Crystal & Symmetry & Case & Method & Remark & Result & lab value \\
\hline
ZnCuSe₂ & R3m & P substitutional on Se (PSe) (next to 3 Cu and 1 Zn), 12.5% P substitution & optB88-vdW & - & average DOS within approximately ±0.4 eV of the Fermi level 0.530 states/eV per atom & - \\
NbTiCN & I4̄m2 & - & PET-MAD-S 1.6 (machine-learned potential) & - & isotropic shear modulus μ (Hill approximation) 155.9 GPa; E_VRH 387.9 GPa; highest Gamma-point phonon wavenumber of the calculated cell 667.6 cm^-1; mixing energy relative to TiNbN₂ and TiNbC₂ in the P4/mmm structure -29.80 meV per atom; Poisson's ratio from the Hill-averaged bulk and shear moduli 0.244; aggregate compressional wave velocity V_P 8.378 km s⁻¹ & NbTiCN (alloy, Fm-3m): Young's modulus 460 GPa (sound velocity), Poisson's ratio 0.22 (sound velocity) \\
RhLaGe₃(1 0 0) & I4mm & 6.6 Å slab & LDA+SOC & - & electron work function 4.20 eV & - \\
GeSiN₂O & P2₁ & neutral Li interstitial (Liᵢ), calculated in a cell of 30 atoms & PBEsol & - & largest displacement of a host atom 0.289 angstrom & - \\
ordered Mg₀.₅Zn₀.₅Se & P4/mmm & - & optB88-vdW & doubtful & average DOS within approximately ±0.4 eV of the Fermi level 0.133 states/eV per atom & - \\
Ba₂S₃(1 1 0) & I4₁md & 6.2 Å slab & optB88-vdW & - & calculated smallest valence-to-conduction band gap at the same k-point 1.570 eV & - \\
ordered Sn₀.₅Si₀.₅O₂ & C2 & - & PBE & - & a 9.141 angstrom; lattice constant b 5.263 angstrom; c 9.157 angstrom; ρ 3.180 g cm⁻³; average nearest-neighbor distance ⟨d_NN⟩ 1.768 angstrom; β (conventional cell) 91.72 degrees & - \\
Al₄GaInAs₆ & C222 & - & PBEsol & - & Vickers hardness H_V from an empirical formula 5.638 GPa; aggregate compressional wave velocity V_P 5.230 km s⁻¹; transverse sound velocity v_t of the polycrystalline aggregate 2.934 km s⁻¹; θ_D^el 338.6 K & - \\
Li₂NaKSe₂ & P4mm & P substitutional on Se (PSe) (site 1 of 2), 25% P doping, +1% biaxial strain in the (001) plane & HSE06 & - & calculated max. energy gap near E_F 1.871 eV; calculated energy gap between occupied and unoccupied states 0.000 eV; net spin magnetisation per cell 1 μ_B; highest spin moment of any atom 0.331 μ_B & - \\
Al₂In₃P₂As₃(112̄0) & R3m & 6.2 Å slab & r2SCAN & - & EA 4.62 eV & - \\
SnO2 & P3221 & - & SevenNet-l3i5 (machine-learned potential) & - & formation energy from the elements -1.32 eV/atom & SnO2 (cassiterite, P42/mnm): formation enthalpy -581 kJ/mol, or -2.01 eV/atom (298 K) \\
SnGe₄STe₄(112̄0) & R3m & 6.3 Å slab & PBEsol & - & average nearest-neighbor distance ⟨d_NN⟩ 2.630 angstrom; height difference between the highest and lowest nuclei in the film 4.184 angstrom; shortest interatomic distance 2.443 angstrom & - \\
Zn₂Cd₃S₃Se₂(112̄0) & R3m & 8.1 Å slab & r²SCAN+D3(BJ) & - & EA 3.98 eV & - \\
ordered Al₁.₅Ga₀.₅O₃ & Cm & - & HSEsol & - & calculated max. energy gap near E_F 5.747 eV; calculated energy gap between occupied and unoccupied states 5.747 eV & Al1.5Ga0.5O3 (alloy, R-3c): band gap 7.88 eV (film, XPS energy-loss onset) \\
Sc2Ge2S5 & P-3m1 & sheet, 2 layers & HSE03 & - & calculated band-gap energy 1.29 eV & - \\
Ge2Si & P3m1 & - & PBEsol & - & a 3.961 angstrom; c 19.37 angstrom & - \\
NiCo₂Fe₂(0 0 1) & C2/m & 10.9 Å slab & PBE & - & electron work function 4.15 eV & - \\
HfZrO4 & P21/m & (010) surface, 3.6 Å film & LDA & doubtful: it includes the strain energy of another functional's geometry & surface energy γ 1.30 J/m2 & - \\
ordered Ge₀.₂₅Si₀.₇₅O₂ & Cmmm & neutral Si antisite on the Ge site (SiGe), pure-element reservoirs, 48-atom supercell & LDA & doubtful: it includes the strain energy of another functional's geometry & formation energy E_f -3.07 eV & - \\
NaSbSeTe(112̄0) & R3m & 4.2 Å slab & PBE+D3(BJ) & - & EA 2.90 eV & - \\
Na3LiBr3Cl & R3m & - & PBE & - & volume 31.9 Å^3/atom & - \\
ZB gallium arsenide(1 1 0) & - & 10.0 Å slab & HSE06@PBE & - & EA 3.96 eV & electron affinity 4.07 eV (single crystal, (110) face, photoelectric threshold minus gap) \\
B1 niobium carbide(0 0 1) & - & 17.8 Å slab & PBEsol & - & average nearest-neighbor distance ⟨d_NN⟩ 2.185 angstrom; height difference between the highest and lowest nuclei in the film 15.69 angstrom; shortest interatomic distance 2.082 angstrom & - \\
HfCdAs₂O₈(1 0 0) & I4̄m2 & 3.4 Å slab & PBE & doubtful: it includes the strain energy of another functional's geometry & surface energy γ 0.58 J/m2 & - \\
wolframite-type scandium tantalate(0 1 0) & - & 11.3 Å slab & r²SCAN+D3(BJ) & - & surface energy γ 1.25 J/m2 & - \\
Ga2CO & R3m & - & PBEsol & - & bulk modulus K 144 GPa & - \\
Bi₃SbSeTe₅ & P1 & Sn substitutional on Bi (SnBi) (next to 1 Se and 5 Te), sublattice concentration 1/9 & LDA & doubtful: it includes the strain energy of another functional's geometry & energy of substitution 0.04 eV & - \\
MoTaN₂(101̄0) & P3̄m1 & 5.0 Å slab & PBEsol & doubtful & average DOS within approximately ±0.2 eV of the Fermi level 0.380 states/eV per atom & - \\
fcc palladium & - & Ru substitutional (RuPd), sublattice concentration 1/27 & optB86b-vdW & - & average DOS within approximately ±0.4 eV of the Fermi level 1.594 states/eV per atom & - \\
Cd₄SSeTe₂ & Pmm2 & - & HSE06@PBE & - & calculated band-gap energy 1.12 eV & - \\
Rb₂O (rubidium oxide) & R3̄m & (101̄1) surface plane, 10.9 Å slab & PBEsol & - & ionization potential (IP) 1.75 eV & - \\
W₂NbCN₂(112̄0) & P6̄m2 & 5.8 Å slab & LDA & - & average nearest-neighbor distance ⟨d_NN⟩ 2.079 angstrom; height difference between the highest and lowest nuclei in the film 4.199 angstrom; shortest interatomic distance 2.019 angstrom & - \\